Na5Bi(P2O7)2 (P-1): calculated and measured properties

### Volume
| source | value | notes |
|---|---|---|
| measured | 12.68 Å³/atom | diffraction |
| r2SCAN meta-GGA | 12.64 Å³/atom | calculated |